Calculated properties

wurtzite CdSe [P63mc], on the r2SCAN+rVV10 structure / r2SCANh / calculated minimum direct band gap: 1.66 eV; vs measured: band gap = 1.7 eV (bulk)
Ruddlesden-Popper Sr2TiO4 / B3LYP / mean atomic volume: 13.8 Å^3/atom; vs measured: volume = 13.58 Å³/atom (diffraction)
BaV2O6·H2O [P2_12_12_1, No. 19] / PET-OMAD, Reuss's bound at 300 K, on a structure that the potential relaxed and DFT didn't / K0: 26 GPa
TmNi2B2C [I4/mmm, No. 139] / optB86b-vdW / unit cell dimension a: 3.477 Å / unit-cell parameter c: 10.475 Å; vs measured: a = 3.494, c = 10.613 Å (298 K)
CuV2S4 [Fd-3m, No. 227] / BLYP (remark: in its own antiferromagnetic order) / net magnetic moment μ: 0.00 μ_B/atom
distorted rutile MoO2 / HSE06 / calculated energy band gap: 0.33 eV
chalcopyrite ZnSnP2 [I-42d, No. 122] / BEEF-vdW / mean atomic volume: 23.5 Å^3/atom
monoclinic Ga2O3 / PBE / single-crystal elastic constant C33: 309 GPa / single-crystal elastic constant C44: 43.0 GPa / single-crystal elastic constant C66: 89.0 GPa